DFT results

compound; symmetry; case; method; remark; result; experiment
SrAl2ZrO6; P4/mmm; -; rigid-ion Morse (force field); -; lowest ω_opt(Γ) (< 0 if imaginary) -139.5 1/cm; -
Mg4Zn3O7; R-3m, no. 166; -; DFT-r2SCAN; -; average volume per atom 9.5 Å³ per atom; -
CuPt-ordered InAlP2; R3m, no. 160; +2.25% uniaxial strain along [11-20], other dimensions held; HSE06@PBE; -; calculated band-gap energy 1.97 eV; In0.5Al0.5P (zincblende random alloy, F-43m): smallest direct gap 2.6 eV (film, low-temperature optical absorption)
Sn5As3; R3m, no. 160; -; r2SCAN+rVV10; -; N(E) within ~0.2 eV of EF 0.512 states/eV per atom; -
InAl2Sb3; I-4m2, no. 119; -; HSE06@PBE; -; calculated lowest direct bandgap 1.630 eV; -
Sr2PbHfO6; Fm-3m, no. 225; -; MS2; doubtful; hole eff. mass (directional harmonic avg.) 1.273 m_0; -
MoSeTe; P63mc; +1% biaxial strain in the (0001) plane; PBE+D3(BJ); doubtful; "⟨ε∞⟩ 16.58; direction-averaged n(0) 4.072"; -
HfTi3N2; Pmn21, no. 31; -1.2% biaxial strain in the (001) plane; DFT-r2SCAN; -; average volume per atom 12.9 Å³ per atom; -
TiPdAgGa; F-43m, no. 216; -; DFT-PBEsol; -; "N(E) within ~0.2 eV of EF 0.572 states/eV per atom; average electron speed at the Fermi level 3.090 10⁵ m/s"; -
TaNbVN3; P-6m2, no. 187; P-6m2 order with 14% unlike pairs; PET-OMat-S (machine-learned potential); -; "vt (polycrystal) 4.630 km s⁻¹; Debye temperature from elastic constants 702.2 K"; -
Nb3CS2; P-3m1, no. 164; -; DFT-PBEsol; -; "lattice constant a 3.137 Å; lattice parameter c 19.72 Å; theoretical density 7.013 g cm⁻³; ⟨dNN⟩ 2.376 Å; shortest C–neighbor distance in the first coordination shell 2.156 Å; distance from C to its farthest first-shell neighbor 2.235 Å"; -
Lu4AlNbO10; Cc, no. 9; -1.2% biaxial strain in the (100) plane; SevenNet-l3i5 (machine-learned potential); -; average volume per atom 14.0 Å³ per atom; -
NaLaTi2O6; P4/mmm; +1.8% shear strain between [100] and [001]; DFT-PBE; -; "strain energy per atom 0.983 meV atom⁻¹; stress in shear 1.462 GPa"; -
HfZrS4; P2/m, no. 10; -; GW (G0W0 from PBE); -; calculated band-gap energy 1.53 eV; -
cesium monoxide; Pnma, no. 62; -; DFT-PBEsol; -; heat of formation -1.01 eV atom⁻¹; Cs2O (R-3m): formation enthalpy -82.2 kcal/mol, or -1.188 eV/atom
Hg2Cd; I4/mmm, no. 139; -; DFT-PBE; -; average volume per atom 26.0 Å³ per atom; -
PbZnS2; P3m1, no. 156; -; DFT-PBEsol; -; "theoretical density 6.868 g cm⁻³; ⟨dNN⟩ 2.667 Å; lattice constant a 3.820 Å; lattice parameter c 19.33 Å; mean S-site bond distance (CN = 6) 2.741 Å"; -
PdNiSi2; P4mm; at 1.5 GPa; DFT-PBEsol; -; "lattice constant a 3.210 Å; lattice parameter c 4.890 Å; theoretical density 7.295 g cm⁻³; ⟨dNN⟩ 2.356 Å; shortest Ni–neighbor distance in the first coordination shell 2.306 Å; distance from Ni to its farthest first-shell neighbor 2.775 Å"; -
SnSi5C6; P3m1, no. 156; -; GFN1-xTB (tight binding); -; compression modulus 201 GPa; -
nickel diarsenide; C2/c, no. 15; -; revPBE; doubtful: the k-points may have missed a band edge, or a crossing of bands; calculated lowest direct bandgap 0.529 eV; NiAs2 (β, rammelsbergite, marcasite type, Pnnm): band gap 0.05 eV (ceramic, thermal gap, approximate, from data at 400-500 K, resistivity vs temperature)
SmCo2Ge2; I4/mmm, no. 139; -0.8% biaxial strain in the (001) plane; DFT-PBEsol; -; "N(E) within ~0.2 eV of EF 1.975 states/eV per atom; spin polarization around the Fermi energy 74.17 %; maximum site-projected spin moment 5.373 μB; strain energy per atom 1.368 meV atom⁻¹; average in-plane stress (tensile positive) -1.657 GPa"; -
BiSb3S3Te3; R3m, no. 160; -; rVV10; doubtful: it includes the strain energy of another functional's geometry; heat of formation -0.19 eV atom⁻¹; -
PbGeO3; Pm-3m; +2% uniaxial strain along [001]; DFT-PBEsol; -; average volume per atom 11.4 Å³ per atom; unstrained PbGeO3 (R-3): volume 17.08 Å³/atom (293 K, diffraction)
NiAs-type chromium monoantimonide; -; at 10 GPa; DFT (LDA); -; "lattice constant a 3.791 Å; lattice parameter c 5.492 Å; theoretical density 8.443 g cm⁻³; ⟨dNN⟩ 2.584 Å; shortest Sb–neighbor distance in the first coordination shell 2.584 Å; distance from Sb to its farthest first-shell neighbor 2.584 Å"; "CrSb (NiAs type, P63/mmc) at ambient pressure: a = 4.127, c = 5.451 Å (298 K); CrSb (hexagonal, P63/mmc) at ambient pressure: density 7.08 g/cm³"
ZrSn3S8; -; ultrathin sheet, +1.5% uniaxial strain in its plane, at right angles to a shortest lattice vector; DFT (LDA); -; calculated band-gap energy 0.51 eV; -
zinc-blende boron monophosphide; F-43m, no. 216; +0.8% biaxial strain in the (001) plane; DFT-PBE; -; "theoretical density 2.917 g cm⁻³; ⟨dNN⟩ 1.977 Å; shortest P–neighbor distance in the first coordination shell 1.977 Å; distance from P to its farthest first-shell neighbor 1.977 Å; (001) out-of-plane strain -0.344 %"; unstrained BP (F-43m): density 2.9 g/cm³
La2Al3In; Pmm2, no. 25; +2% biaxial strain in the (001) plane; DFT-PBEsol; -; average volume per atom 25.1 Å³ per atom; -
dicesium trisulfide; Cmc21, no. 36; -; DFT-PBEsol; -; calculated band-gap energy 1.29 eV; -
TaNbP2; Imm2, no. 44; -0.5% uniaxial strain along [010]; MACE-MPA-0 (machine-learned potential); without LO-TO splitting; highest Γ-point phonon frequency 311 1/cm; -
MgZn3O4; Cm; -0.5% uniaxial strain along [001]; rigid-ion Morse (force field); -; average volume per atom 11.7 Å³ per atom; -
elemental sulfur; P3121, no. 152; -; SCAN; -; hole eff. mass (directional harmonic avg.) 1.059 m_0; -
Ni2RhCo; Fm-3m, no. 225; -; SevenNet-0 (machine-learned potential); -; "c11 181.3 GPa; c12 217.3 GPa; c44 124.2 GPa"; -